First-principles data

Within PET-MAD-S 1.6 (machine-learned potential), AuCdMgSn (F-43m) is found to have a formation energy from the elements of 0.0 eV/atom.
CdPb4Se3Te2 (Cm) was studied in PET-OMAD-S (machine-learned potential), where its formation energy from the elements equals -0.4 eV/atom.
Within PBE+SOC, AuCuCl2 (P3m1) (remark: doubtful: it includes the strain energy of another functional's geometry) is found to have a formation energy from the elements of -0.1 eV/atom.
Within DFT (LDA), CaF2-type nickel disilicide ((001) in-plane biaxial strain of +3%, no out-of-plane cell relaxation) is found to have a DOS near E_F (about ±0.2 eV) of 0.304 states/eV per atom, a Fermi-surface average of v_F of 6.913 10⁵ m/s, a strain energy E_s of 23.94 meV atom⁻¹ and a mean in-plane stress σ_∥ (positive = tensile) of 9.248 GPa.
Y2Sc2GaN5 (R3m) (-1% biaxial strain in the (0001) plane) was studied in DFT (PBEsol), where its atomic volume equals 12 Å³/atom.
TaNbCN (Cm) (+2.4% uniaxial strain along [100]) was studied in PET-MAD-S 1.6 (machine-learned potential), where its strain energy E_s equals 7.208 meV atom⁻¹ and its uniaxial stress σ (positive in tension) equals 8.717 GPa.
Al2Bi2Ga3P3 (R3m) was studied in DFT (PBEsol), where its calculated electronic band gap equals 0.0 eV.
Within DFT (PBEsol), praseodymium(III) oxide (P-3m1) (uniaxial strain ∥ [0001]: +1%, transverse dimensions constant) is found to have an average distance from each atom to its closest neighbor of 2.346 angstrom, a shortest center-to-vertex distance in the O coordination polyhedron of 2.278 angstrom and a longest O bond length in the first coordination shell of 2.615 angstrom.
ordered Mg0.25Cd0.75S (P3m1) was studied in DFT (PBE), where its elastic stiffness coefficient c33 equals 86.67 GPa and its elastic stiffness coefficient c44 equals 15.54 GPa.
Within DFT (LDA), gold(I) oxide (Pn-3m) (remark: doubtful: the gap is so narrow that the bands may be crossed or inverted) is found to have a calculated electronic band gap of 0.1 eV.
Within PBE+D3, wurtzite InN (P63mc) (+2% biaxial strain in the (0001) plane) is found to have a strain energy E_s of 8.405 meV atom⁻¹ and a mean in-plane stress σ_∥ (positive = tensile) of 4.136 GPa.
Within DFT (PBEsol), ordered Ba0.5Sr0.5TiO3 (Fm-3m) (-1% (111) biaxial strain) (remark: doubtful) is found to have a directional harmonic mean hole mass ⟨1/m_h*⟩⁻¹ of 1.093 m₀.
Within DFT (PBEsol), NiRe5 (Cmmm) (pressurized to 7.5 GPa) is found to have an atomic volume of 14 Å³/atom.
half-Heusler CoNbSn was studied in DFT (PBEsol) (remark: doubtful), where its ε_∞ (isotropic average) equals 24.02 and its n_avg (long-wavelength limit, mean over directions) equals 4.901.
Within DFT (PBEsol), ordered Mg0.5Zn0.5O (P3m1) (ε_[0001] = +0.75%, uniaxial) is found to have a calculated E_g (direct) of 1.484 eV. Experiment gives Mg0.5Zn0.5O (alloy, P63mc) a band gap of 4.5 eV (film).
Within PET-OMat-S (machine-learned potential), IrNiSi (P6_3/mmc) is found to have a minimum optical phonon frequency ω_min at the Γ point (imaginary modes negative) of -121.2 cm-1.
FeMn2Ni5 (Pmmm) was studied in PET-OMat-S (machine-learned potential), where its incompressibility equals 135 GPa.
A sheet of Ca2FeO3Cl (-1% biaxial strain in its plane) was studied in SevenNet-0 (machine-learned potential), where its strain energy E_s equals 1.821 meV atom⁻¹ and its mean normal membrane stress (tension positive) equals -2.772 N/m.
Within DFT (PBE), willemite-II silicon nitride (I-43d) (uniaxial strain ∥ [111]: +2.4%, transverse dimensions constant) (remark: doubtful) is found to have a conduction-band effective mass of 0.76 m₀. Experimentally, Si3N4 (amorphous) has an electron mass of 0.5 m_e (film, approximate value).
Within CHGNet 0.3.0 (machine-learned potential), ZrCoBi (F-43m) is found to have an atomic volume of 20 Å³/atom.
AlB2-type ScB2 (P6/mmm) (-1.5% uniaxial strain along [1-100]) was studied in DFT (r2SCAN), where its minimum optical phonon frequency ω_min at the Γ point (imaginary modes negative) equals 417.9 cm-1.
Within DFT (r2SCAN), HfO8Ti2W (Imm2) is found to have a formation energy from the elements of -3.1 eV/atom.
Within DFT (r2SCAN), N2NbZr (P4/mmm) (+1.2% (001) biaxial strain) is found to have a DOS near E_F (about ±0.2 eV) of 0.456 states/eV per atom and a mean in-plane stress σ_∥ (positive = tensile) of 7.048 GPa.
Within DFT (PBEsol), ordered Sc0.5Ga0.5N (R-3m) (uniaxial strain ∥ [0001]: +1.5%, transverse dimensions constant) is found to have a conduction-band effective mass of 0.50 m₀.